Calculated properties

Cu$_{2}$LaSb$_{2}$ (Cmcm) by r²SCAN+rVV10 -> magnetization M 0.00 μ_B/atom
LuB$_{2}$C$_{2}$ (P4/mbm) by Ziman's formula (on r²SCAN's electron-phonon coupling, with PBEsol's spin-orbit correction) -> relative increase in electron-phonon resistivity with temperature at 300 K in r²SCAN (spin-orbit correction included, if any) 0.459 % per K
CoCaF$_{6}$ (R$\bar{3}$), temperature: 300, grain: 20 by r²SCAN+U (remark: without scattering by spins) -> r2SCAN+U Boltzmann-transport lattice thermal conductivity κ$_{l}$ along the highest-κ direction at 300 K 2.36 W/mK, average κ$_{L}$ at 300 K without isotope scattering (r2SCAN+U, phonon BTE) 1.82 W/mK, lattice thermal conductivity along the a axis at 300 K from the Boltzmann transport equation with r2SCAN+U 1.55 W/mK, lattice thermal conductivity along the b axis at 300 K (BTE, r2SCAN+U) 1.55 W/mK, c-axis lattice thermal conductivity at 300 K from the Boltzmann transport equation with r2SCAN+U 2.36 W/mK
BaSr3Bi2O (I4mm) by phonons at Γ and the response to a field (r²SCAN+rVV10) -> static dielectric constant used in AMSET 17.7, effective polar optical phonon energy 21 meV
Hf2Zr2C3O (C2/m) by r2SCAN -> volumetric mass density 9.77 g/cm3, decomposition energy ΔE$_{d}$ (compound minus competing phases) 14 meV per atom, cohesive energy (E$_{coh}$) 7.77 eV atom⁻¹, electronic density of states at the Fermi level N(E$_{F}$) 0.24 per eV per atom
ordered Ge$_{0.5}$Si$_{0.5}$S$_{2}$ (I$\bar{4}$) by strained cells' stresses (r²SCAN+rVV10) -> longitudinal modulus used as AMSET input 56 GPa
BaTeO$_{4}$ (P2$_{1}$/c), no spin by r2SCAN -> V/N 16.9 Å³ per atom [expt.: BaTeO4 (P21/c): volume = 16.71 Å³/atom (295 K, diffraction)]
AlTaO4 (Pbcn) by r2SCAN -> calculated E$_{g}$ (direct) 3.96 eV